When MgZnO₂ (C2/c) is calculated with DD-RSH-CAM, the theoretical minimum vertical band gap is 5.510 eV. Measurements on MgZnO2 (alloy, P63mc) find a band gap of 4.5 eV (film).
We ran AK13 on delafossite ScCuO₂ (R-3m) (uniaxial strain ε = -1.2% along [0001]) and found that its theoretical minimum vertical band gap is 2.719 eV. As measured, unstrained ScCuO2 (3-layer polytype, R-3m) has an optical gap of 3.88 eV (powder, UV-vis absorption spectra).
When Al₂SnSe (I-42d) is calculated with PBEsol, the theoretical minimum vertical band gap is 0.915 eV.
When HfPt₂O₆ (P-31m) is calculated with B3LYP, the theoretical minimum vertical band gap is 3.628 eV.
When Sc₂Se₂O₆ClF (Pm) is calculated with HLE17, the theoretical minimum vertical band gap is 4.476 eV.
When Ba₂PbF₆ (Immm) is calculated with DD-RSH-CAM, the theoretical minimum vertical band gap is 9.343 eV.
We ran DD-RSH-CAM on ScInN₂ (C2/m) and found that its theoretical minimum vertical band gap is 2.859 eV.
When AgInTe₂ (P-4m2) is calculated with revTPSS (remark: doubtful: the gap is so narrow that the bands may be crossed or inverted), the theoretical minimum vertical band gap is 0.021 eV. When AgInTe2 (I-42d) is measured, the smallest direct gap is 1.12 eV (300 K, absorption).
We ran r²SCAN+D3(BJ)-ATM on LaTaO₄ (C2/c) and found that its theoretical minimum vertical band gap is 4.801 eV.
We ran GW (G₀W₀@r²SCAN) on MgZn₂S₃ (I-4m2) (under +0.75% shear between [001] and [110]) and found that its theoretical minimum vertical band gap is 3.976 eV.
When rhombohedral alite (Ca₃SiO₅) (uniaxial strain ε = +1% along [0001]) is calculated with AK13, the theoretical minimum vertical band gap is 5.991 eV.
We ran MS2 on Cs₂RbIrCl₆ (Fm-3m) and found that its theoretical minimum vertical band gap is 2.443 eV.